DFT results

monoclinic CsNaHgTe2 in C2/m, no. 12, substitutional As impurity at the Te site (As_{Te}), 1/12 substitution; mTASK; theoretical largest energy gap near the Fermi level 1.578 eV; theoretical electronic gap between occupied and empty levels 1.578 eV
ZrSiO4 in I41/amd; r2SCAN0; theoretical largest energy gap near the Fermi level 7.714 eV; theoretical electronic gap between occupied and empty levels 7.714 eV [expt.: band gap 7.1 eV (estimate from synchrotron-excited luminescence spectra)]
wolframite InNbO4, substitutional Lu impurity at the Nb site (Lu_{Nb}), 1/4 substitution; hybrid DFT (HSE06); theoretical largest energy gap near the Fermi level 2.909 eV; theoretical electronic gap between occupied and empty levels 1.529 eV; net μ_spin per cell 2 μ_B; maximum spin magnetic moment on a single atom 0.788 μ_B
hexagonal Na8SbSe7 in P-6m2, no. 187, pair in the close arrangement; DFT (r2SCAN); theoretical largest energy gap near the Fermi level 0.218 eV; theoretical electronic gap between occupied and empty levels 0.115 eV
orthorhombic SiTe in Cmc21, no. 36, substitutional Ga impurity at the Si site (Ga_{Si}), 1/24 substitution; HSE06+D3(BJ); theoretical largest energy gap near the Fermi level 0.902 eV; theoretical electronic gap between occupied and empty levels 0.000 eV [expt.: undoped SiTe (amorphous): optical gap 1.24 eV (mobility edge to mobility edge transition, pump-probe reflectivity)]
Sr3V2O8 in R-3m, Na substituting for V, 1 in 4; DFT (r2SCAN) (remark: doubtful: two programs disagree under PBEsol); theoretical largest energy gap near the Fermi level 0.772 eV [expt.: undoped Sr3V2O8 (R-3m): band gap 3.45 eV (powder, 295 K, UV-visible diffuse reflectance)]
orthorhombic In3GaAl3P7 in Imm2, no. 44, substitutional Pb impurity at the In site (Pb_{In}) (site 1 of 3), 1/6 substitution; hybrid DFT (HSE06); theoretical largest energy gap near the Fermi level 0.964 eV; theoretical electronic gap between occupied and empty levels 0.000 eV
Rb2MgZnF6 in P4/mmm, neutral Mg interstitial, 30-atom cell; hybrid DFT (HSE06); theoretical largest energy gap near the Fermi level 4.926 eV; theoretical electronic gap between occupied and empty levels 4.926 eV